Within DFT (LDA), a freestanding sheet of CoCl2 (under an in-plane biaxial strain of +2.4%) is found to have a largest on-site spin moment of 2.412 μB, an energy relative to the unstrained structure of 7.532 meV/atom and a mean in-plane stress (σ_xx + σ_yy)/2 (negative in compression) of 1.412 N/m.
ilmenite NiTiO3 (space group R-3) (+2.4% uniaxial strain along [1-100], other dimensions held) was studied in DFT (PBE), where its largest on-site spin moment equals 1.536 μB, its energy relative to the unstrained structure equals 5.224 meV/atom and its uniaxial stress (tension positive) equals 7.095 GPa. Experiment gives unstrained NiTiO3 (R-3) an ordered moment of 2.3 μB (for Ni, neutron diffraction).
LaLuNi2O6 (space group Imm2, no. 44) (AFM, alternating (110) planes) was studied in DFT (PBEsol) (remark: doubtful), where its largest on-site spin moment equals 0.001 μB and its spin polarization near the Fermi level equals -17.36 %.
Within DFT (PBE), ilmenite-type MnGeO3 (space group R-3, no. 148) is found to have a largest on-site spin moment of 4.398 μB. Experimentally, MnGeO3 (R-3) has an ordered moment of 4.6 μB (for Mn, 4.2 K, time-of-flight neutron powder diffraction).
Rb2Ni2Si2O7 (space group P-31m) was studied in DFT (r2SCAN), where its largest on-site spin moment equals 1.720 μB.
CdMnSSe (space group Cm, no. 8) was studied in DFT (PBEsol), where its largest on-site spin moment equals 4.096 μB.
MnSbSe2I (space group C2/m, no. 12) (under biaxial strain of +3% in the (001) plane) was studied in DFT (PBE), where its largest on-site spin moment equals 4.326 μB, its energy relative to the unstrained structure equals 8.762 meV/atom and its avg. in-plane stress (+ = tension) equals 1.609 GPa.
Within PBE+U, VRu2O6 (space group C2/c, no. 15) is found to have a largest on-site spin moment of 1.520 μB.